First-principles data

With HSE06, we obtain for Cd<sub>2</sub>SeTe<sub>3</sub>Zn<sub>2</sub> (Pmm2) a calculated energy gap of 1.61 eV.
With CAM-B3LYP, we obtain for Ca<sub>2</sub>MgO<sub>3</sub> (Immm) (at p = 1.5 GPa) a calculated energy gap of 9.15 eV.
Calculations on BaO<sub>6</sub>SrZr<sub>2</sub> (I-42m) with r²SCAN+D3(BJ)-ATM yield a calculated energy gap of 4.08 eV.
With r²SCAN50, we obtain for As<sub>2</sub>MgZn<sub>2</sub> (P-3m1) a calculated energy gap of 2.85 eV.
Calculations on Bi<sub>2</sub>Os (Pnnm) with r2SCAN (remark: doubtful: the gap is so narrow that the bands may be crossed or inverted) yield a calculated energy gap of 0.06 eV.
Calculations on CaRh2Zn2B (P4/mmm) with HISS yield a calculated energy gap of 0.00 eV.
Calculations on Au5Sn (C2) with HSE06 yield a calculated energy gap of 0.00 eV. Experimentally, Au5Sn (R32) has a band gap of 0 eV (a metal, no gap).
With LDA, we obtain for Pb<sub>5</sub>S<sub>6</sub>Sr (C2/m) (at p = 1.5 GPa) a calculated energy gap of 0.87 eV.
Calculations on BeSeTeZn (P3m1) with mTASK yield a calculated energy gap of 2.76 eV.
Calculations on CuInSiTe<sub>4</sub> (I-4) with HSE06 yield a calculated energy gap of 1.89 eV.
With r2SCAN, we obtain for FeB (Pnma) (on the lattice of VB) a calculated energy gap of 0.00 eV. When unstrained FeB (Pnma) is measured, the band gap is 0 eV (a metal, no gap).
Calculations on SrMgZn2H8 (Cmmm) with optB86b-vdW yield a calculated energy gap of 0.74 eV.
Calculations on antiperovskite OPbSr<sub>3</sub> ((110) biaxial strain, ε = +2%) with HISS+SOC (remark: doubtful: so small a gap may close between the k-points) yield a calculated energy gap of 0.03 eV.
Calculations on Ga<sub>3</sub>V<sub>2</sub> (C2/m) with HSE06 yield a calculated energy gap of 0.00 eV.
With rSCAN, we obtain for CaAl2C2 (P-3m1) (at 4 GPa) a calculated energy gap of 1.09 eV.
With HSE06, we obtain for As<sub>2</sub>Fe<sub>2</sub>Rb (I4/mmm) a calculated energy gap of 0.00 eV. Experiment gives it a band gap of 0 eV (a metal, no gap).
With HISS, we obtain for AgGaTe<sub>2</sub> (I-42d) a calculated energy gap of 1.64 eV. Experiment gives it a band gap of 1.32 eV (chalcopyrite, 300 K).
Calculations on monoclinic O<sub>3</sub>Sc<sub>2</sub> (ε = +1.5% along [001], all other strain components zero) with LDA yield a calculated energy gap of 3.38 eV. Experimentally, unstrained O3Sc2 (Ia-3) has a band gap of 5.9 eV (single crystal).
Calculations on Ga<sub>4</sub>Ti<sub>2</sub>Y (I4/mmm) with HSE06 yield a calculated energy gap of 0.00 eV.
With DD-r²SCANH, we obtain for rock-salt ZnO (Fm-3m) a calculated energy gap of 3.19 eV. Experimentally, ZnO (P63mc) has a band gap of 3.37 eV (300 K).
With r2SCAN, we obtain for As<sub>2</sub>SiZn (R3m) ((11-20) biaxial strain, ε = -1%) a calculated energy gap of 0.00 eV. As measured, unstrained As2SiZn (I-42d) has a band gap of 1.7 eV.
With mBEEF, we obtain for ordered Sc4ZrZn0.5Hg0.5 (I4/mmm) a calculated energy gap of 0.00 eV.
With DD-r²SCANH, we obtain for AlGaSb2O8 (P2) a calculated energy gap of 4.91 eV.
Calculations on Sr2CuIn3 (Cm) with HSE06 yield a calculated energy gap of 0.00 eV.
With evGW@r²SCAN, we obtain for F<sub>6</sub>TaTl (R-3m) a calculated energy gap of 10.12 eV.
Calculations on Mg<sub>6</sub>O<sub>7</sub>Zn (Immm) with HSE06 yield a calculated energy gap of 5.35 eV.
Calculations on CuNi (Pmmn) with r²SCAN+rVV10 yield a calculated energy gap of 0.00 eV.
With HSEsol, we obtain for BrTeTl<sub>3</sub> (C2/m) (under biaxial strain of +3% in the (100) plane, other dimensions fixed) a calculated energy gap of 0.95 eV.
Calculations on Cl<sub>3</sub>F (Cmc2<sub>1</sub>) (at p = 4 GPa) with HSE06+D3 yield a calculated energy gap of 3.93 eV.
Calculations on MgSnN2 (I-42d) (+1% uniaxial strain along [100]) with HLE16 yield a calculated energy gap of 1.80 eV. As measured, unstrained MgSnN2 (alloy, Fm-3m) has a band gap of 2.3 eV.
With r²SCAN0, we obtain for Na3AgF3Br (Pm-3m) a calculated energy gap of 4.76 eV.
With DD-RSH-CAM, we obtain for Al<sub>2</sub>S<sub>3</sub> (C2/m) (under biaxial strain of -3% in the (001) plane, other dimensions fixed) a calculated energy gap of 4.00 eV. Experiment gives unstrained Al2S3 (wurtzite) a band gap of 4.1 eV (298 K).